InAl5P2As4 in P3m1, at 2 GPa
functional: DFT (PBEsol)
theoretical E_g^dir: 1.206 eV

C6H2F2N2O in P212121
functional: r2SCAN+D3(BJ)
theoretical E_g^dir: 2.425 eV

C16H11BrO in P21/c, under an applied pressure of 1 GPa
functional: DFT-LDA
theoretical E_g^dir: 1.909 eV

Sb2O3 in P63mc
functional: MS-B86bl
theoretical E_g^dir: 1.162 eV
expt.: Sb2O3 (Pccn): optical gap 3.32 eV (taking the transition as direct, at an unstated temperature, by diffuse reflectance, on a powder)

GeI3 in R-3, in the GeBr3 lattice
functional: rev-vdW-DF2
theoretical E_g^dir: 1.341 eV

ordered ZnAs0.75P1.25 in P1, in the Cd4As3P5 lattice
functional: revM06
theoretical E_g^dir: 3.322 eV

HgSe in P3221, +2.4% uniaxial strain along [1-100]
functional: DFT-LDA
theoretical E_g^dir: 1.248 eV
expt.: unstrained HgSe (F-43m): band gap 0.0 eV (zero-gap material)

15R-SiC, uniaxial strain ∥ [1-100]: +0.8%
functional: DFT-LDA
theoretical E_g^dir: 3.184 eV
expt.: unstrained SiC (cubic, F-43m): smallest direct gap 6.0 eV (300 K)

HgNa4P2 in R-3m
functional: GW (G0W0@PBE)
theoretical E_g^dir: 2.052 eV

ordered Si0.25Ge0.75 in P3m1, +1.5% (0001) biaxial strain
functional: DFT-LDA
remark: doubtful: the gap is so narrow that the bands may be crossed or inverted
theoretical E_g^dir: 0.059 eV

tetragonal TiCaO3 in I4/mcm, +2.4% strain along [100], no Poisson relaxation
functional: DFT (r2SCAN)
theoretical E_g^dir: 2.647 eV
expt.: unstrained TiCaO3 (orthorhombic perovskite, Pnma): smallest direct gap 3.5 eV (Gamma-Gamma, approximate)

GaBiSn2Se2S3 in Cm
functional: hybrid DFT (HSE06)
theoretical E_g^dir: 1.242 eV
median photon energy of the optical transitions: 3.257 eV

ZrBiLaSrO6 in R3
functional: DFT (r2SCAN)
theoretical E_g^dir: 3.884 eV

polar orthorhombic ZrO2, +1.5% [010]/[100] shear strain
functional: hybrid DFT (HSE06)
theoretical E_g^dir: 5.700 eV
harmonic average of the effective mass of holes over crystal directions: 1.878 m0
strain-induced change in total energy: 0.989 meV/atom
shear stress: 1.866 GPa
expt.: unstrained ZrO2 (monoclinic, P21/c): smallest direct gap 5.3 eV (electron energy loss spectroscopy)

UK2O4 in I4/mmm, (100) plane strained biaxially by +3%, remaining dimensions unchanged
functional: DFT (r2SCAN)
theoretical E_g^dir: 2.283 eV

SrBaSbI in R3m
functional: DSH
theoretical E_g^dir: 2.319 eV

PbTlCl3 in Pnma
functional: evGW0@PBEsol
theoretical E_g^dir: 4.402 eV

ordered HfSn0.5Ge0.5O4 in I-4m2, +2.25% [110]/[001] shear strain
functional: hybrid DFT (HSE06)
theoretical E_g^dir: 5.079 eV

ordered Si0.4Ge0.6 in R3m, under an applied pressure of 6 GPa
functional: vdW-DF-C09
theoretical E_g^dir: 0.995 eV

Ca4GeTe2S3 in C2, -2.4% strain along [100], no Poisson relaxation
functional: hybrid DFT (HSE06)
theoretical E_g^dir: 2.597 eV
strain-induced change in total energy: 4.916 meV/atom
axial stress under uniaxial loading (tensile positive): -2.429 GPa

Sr2GeO4 in Fddd, +1.6% uniaxial strain along [100]
functional: HSEsol
theoretical E_g^dir: 5.152 eV

TiZrThO6 in Cm, uniaxial strain ∥ [100]: +1.6%
functional: DD-RSH-CAM+SOC
theoretical E_g^dir: 6.492 eV

cubic double perovskite NbYBa2O6, uniaxial strain ∥ [111]: +0.5%
functional: GLLB-SC
theoretical E_g^dir: 5.744 eV
expt.: unstrained NbYBa2O6 (Fm-3m): band gap 3.8 eV (powder, diffuse reflectance)

BiLa2SbO6 in R3, in the Y2BiSbO6 lattice
functional: hybrid DFT (HSE06)
theoretical E_g^dir: 4.168 eV

ordered Cs2Cd0.5Zn0.5Sn in C2/m
functional: hybrid DFT (HSE06)
theoretical E_g^dir: 0.814 eV

GeBr3 in R-3
functional: GW (G0W0@r2SCAN)
theoretical E_g^dir: 5.486 eV

BeCdHgSe3 in P3m1, +1% biaxial strain in the (0001) plane, other dimensions held
functional: hybrid DFT (HSE06)
theoretical E_g^dir: 1.202 eV
harmonic average of the effective mass of holes over crystal directions: 0.260 m0
strain-induced change in total energy: 1.560 meV/atom
mean in-plane normal stress in the tension-positive convention: 1.097 GPa

TaPb2ScO6 in P4/mmm
functional: hybrid DFT (HSE06)
theoretical E_g^dir: 3.188 eV

C10H2F4O2S in P-1
functional: GAM
theoretical E_g^dir: 2.982 eV

PtZrS3Se in Pm
functional: PBE0
theoretical E_g^dir: 2.303 eV
median photon energy of the optical transitions: 5.195 eV

2H-WSe2, +2.25% [11-20]/[1-100] shear strain
functional: hybrid DFT (HSE06)
theoretical E_g^dir: 1.928 eV
expt.: unstrained WSe2 (2H, P63/mmc): smallest direct gap 1.78 eV (single crystal, 117 K, A exciton series limit, n = 2 to 5, thickness above 200 nm, exciton absorption series)

RuPbO3 in P21/m
functional: DFT (PBEsol)
theoretical E_g^dir: 0.524 eV